At the PET-OMAD-S+D3(BJ) (machine-learned potential) level, As2Te2ClI in P3m1 shows a volume of 26.7 Å³ per atom. At the GGA-PBEsol level, BaSrZrSnO6 in F-43m (+1.2% biaxial strain in the (001) plane) shows a volume of 14.3 Å³ per atom. According to GGA-PBEsol, TlAlH4 in I4/mcm has a volume of 11.5 Å³ per atom. At the GGA-PBEsol level, TaSi2C3 in P3m1 (+1% biaxial strain in the (0001) plane) shows a volume of 11.8 Å³ per atom. At the GFN1-xTB (tight binding) level, CuPt-ordered InGaP2 in R3m shows a volume of 24.1 Å³ per atom. According to CHGNet 0.3.0 (machine-learned potential), zinc blende Si0.5Sn0.5 (at 2 GPa) has a volume of 27.0 Å³ per atom. At the rigid-ion Morse (force field) level, MgZnO2 in P3m1 (P3m1 order with 33% unlike pairs) shows a volume of 11.8 Å³ per atom. According to GGA-PBEsol, In2GaP2As in Imm2 has a volume of 24.4 Å³ per atom. At the optB88-vdW level, B2AsSb in R3m (+2% uniaxial strain along [0001]) shows a volume of 16.6 Å³ per atom. According to GGA-PBE, SnCSi2O8 in C2 has a volume of 12.7 Å³ per atom. At the GGA-PBEsol level, Sc3AlN4 in R-3m shows a volume of 10.4 Å³ per atom. At the LDA level, Cr2Nb2C3Si in P3m1 (-1% biaxial strain in the (0001) plane) shows a volume of 10.5 Å³ per atom. According to PET-OMat-S+D3(BJ) (machine-learned potential), HfSi3O8 in Fmm2 (at 3 GPa) has a volume of 20.0 Å³ per atom. According to MACE-MPA-0 (machine-learned potential), Mg2CdO3 in Immm has a volume of 11.1 Å³ per atom. According to LDA, MoGaAs in I4mm (-1.6% biaxial strain in the (110) plane) has a volume of 14.3 Å³ per atom. According to r²SCAN+D3(BJ), rutile (titanium dioxide) (+1% biaxial strain in the (001) plane) has a volume of 10.5 Å³ per atom. Experiment gives unstrained TiO2 (P42/mnm) a volume of 10.39 Å³/atom (300 K, diffraction).